DFT (PBE) predicts that the IrPt (100) surface (C2/m, no. 12) (slab thickness = 18.0 Å) has a work function Φ of 5.5 eV.
DFT (PBEsol) predicts that Ta₂WRu (P4/mmm, no. 123) has a lattice parameter a of 3.173 Å and a unit-cell edge length c of 6.357 Å.
DFT (PBEsol) predicts that the neutral point defect V_Zn (site 2 of 2) in MgZn₂O₃ (R3, no. 146) (24-atom supercell) (remark: doubtful: the moment doesn't fit the electron count, so bands are partly filled on this k-mesh) has a net μ_spin per cell of 1.841 μB and a maximum local spin moment of 0.308 μB.
optB86b-vdW gives Y₂O₃ (R3̄c, no. 167) (remark: doubtful: it includes the strain energy of another functional's geometry) a ΔE_f of -3.8 eV per atom. As measured, Y2O3 (Ia-3) has a formation enthalpy of -1906.7 kJ/mol.
DFT (PBE) predicts that the point defect Cd_Ga in YSc₂Ga₂N₅ (R3̄m, no. 166) (1 in every 6 substituted) (remark: doubtful: it includes the strain energy of another functional's geometry) has a ΔE_sub of 2.4 eV.
DFT (r2SCAN) predicts that the point defect Nb_Zr in ordered Hf₀.₆Zr₀.₄N (C2/m, no. 12) (1 in every 6 substituted) has a density of electronic states g(E) within roughly 0.4 eV on either side of the Fermi level of 0.318 states/eV per atom.
PET-MAD-S 1.6+D3(BJ) (machine-learned potential) predicts that SnGeS₂Se₂ (Pm, no. 6) has a cell volume per atom of 23 Å3/atom.
PET-MAD-S 1.6 (machine-learned potential) gives PbCrO₄ (P2₁/c, no. 14) a cell volume per atom of 15 Å3/atom. In experiments on PbCrO4 (P21/c), the volume is 14.62 Å³/atom (diffraction).
DFT (PBEsol) gives the neutral point defect Nb_Ta in TaNb₂N₃ (P6̄2m, no. 189) (36-atom supercell) an average nearest-neighbor outward relaxation at the defect site of 0.009 Å and a maximum displacement of a host atom from its unrelaxed position of 0.009 Å.
DFT (PBEsol) gives the neutral point defect V_Mo in MoSi₄C₅ (P3m1, no. 156) (40-atom supercell) an average nearest-neighbor outward relaxation at the defect site of 0.129 Å and a maximum displacement of a host atom from its unrelaxed position of 0.161 Å.
DFT (PBE) predicts that a 2D sheet of Bi₂Sb₂SeTe₅ (remark: doubtful) has a valence band maximum below the vacuum level of 5.2 eV.
DFT (PBEsol) gives the tetragonal gamma-LiAlO₂ (001) surface (slab thickness = 4.7 Å) a mean nearest-neighbour distance of 1.736 Å, a separation of the film's two opposite outermost atomic planes of 3.364 Å and a smallest interatomic separation of 1.672 Å.